First-principles data

PBEsol predicts that trigonal GaIn2Sb3 [P3m1] (remark: without LO-TO splitting) has a highest Γ-point phonon frequency of 203 cm⁻¹.
PBE gives wurtzite AlN (-2% axial strain in the [0001] direction) (remark: without LO-TO splitting) a highest Γ-point phonon frequency of 721 cm⁻¹. Experiment gives AlN (F-43m) a highest zone-centre phonon of 646 cm⁻¹ (film, infrared spectroscopic ellipsometry).
PET-OMat-S (machine-learned potential) gives WVN2 [P3m1] (remark: without LO-TO splitting) a highest Γ-point phonon frequency of 627 cm⁻¹.
PBE gives Sn2GeSi [P3m1] (at 3 GPa) (remark: without LO-TO splitting) a highest Γ-point phonon frequency of 345 cm⁻¹.